Calculated properties

rigid-ion Morse (force field) run on TiGeO4 (space group No. 65) finished: volume = 9.9 Å³ per atom
DFT-PBE run on Y4As2S3 (space group No. 187) finished: volume = 25.5 Å³ per atom
DFT-PBE run on zinc-blende CdS finished: volume = 26.1 Å³ per atom; vs expt.: volume = 24.81 Å³/atom (diffraction)
DFT-PBEsol run on B2NP (space group No. 160) finished: volume = 8.7 Å³ per atom
DFT (LDA) run on PtNiSi2 (space group No. 31) finished: volume = 13.3 Å³ per atom
MACE-MPA-0 (machine-learned potential) run on CrB-type CaSi finished: volume = 23.6 Å³ per atom; vs expt.: volume = 24.22 Å³/atom (diffraction)
CHGNet 0.3.0 (machine-learned potential) run on YAlO3 (space group No. 167) finished: volume = 10.4 Å³ per atom; vs expt.: YAlO3 (P63/mmc): volume = 12.34 Å³/atom (diffraction)
MACE-MPA-0 (machine-learned potential) run on TiIrO4 (space group No. 65) finished: volume = 11.1 Å³ per atom
DFT-PBEsol run on ScGaAl2N4 (space group P-42m) finished: volume = 11.6 Å³ per atom
PET-OMat-S (machine-learned potential) run on In2GaAl3As6 (space group C2/m) finished: volume = 20.8 Å³ per atom
DFT-PBEsol run on W2MoN3 (space group No. 187) finished: volume = 10.1 Å³ per atom
rev-vdW-DF2 run on ZrSeS2 (space group No. 6) finished: volume = 22.2 Å³ per atom
DFT-PBE run on YScAlN3 (space group Imm2) finished: volume = 11.7 Å³ per atom
DFT-PBEsol run on La2GaAlO6 (space group No. 87) finished: volume = 11.2 Å³ per atom
PBE+D3(BJ) run on Sc5Cl8 (space group No. 12) finished: volume = 23.1 Å³ per atom
SevenNet-l3i5 (machine-learned potential) run on V2CoNiSi2 (space group No. 115) finished: volume = 13.5 Å³ per atom
PET-OMat-S+D3(BJ) (machine-learned potential) run on InGaAl2S6 (space group No. 8) finished: volume = 19.9 Å³ per atom
DFT-PBEsol run on ordered In0.5Al0.5P (space group No. 115) finished: volume = 22.8 Å³ per atom
PET-MAD-S 1.6 (machine-learned potential) run on Mg2SiGeN4 (space group No. 7) finished: volume = 11.2 Å³ per atom
SevenNet-0 (machine-learned potential) run on Sn2Sb2Se2Te3 (space group No. 8) finished: volume = 33.1 Å³ per atom
rev-vdW-DF2 run on MoSeTe (space group Cm) finished: volume = 23.0 Å³ per atom
DFT-PBE run on Hf2SiGeO8 (space group No. 2) finished: volume = 10.8 Å³ per atom
SevenNet-l3i5 (machine-learned potential) run on Ga3PAs2 (space group P3m1) finished: volume = 22.7 Å³ per atom
r²SCAN+rVV10 run on CrSBr (space group Pmmn) finished: volume = 22.2 Å³ per atom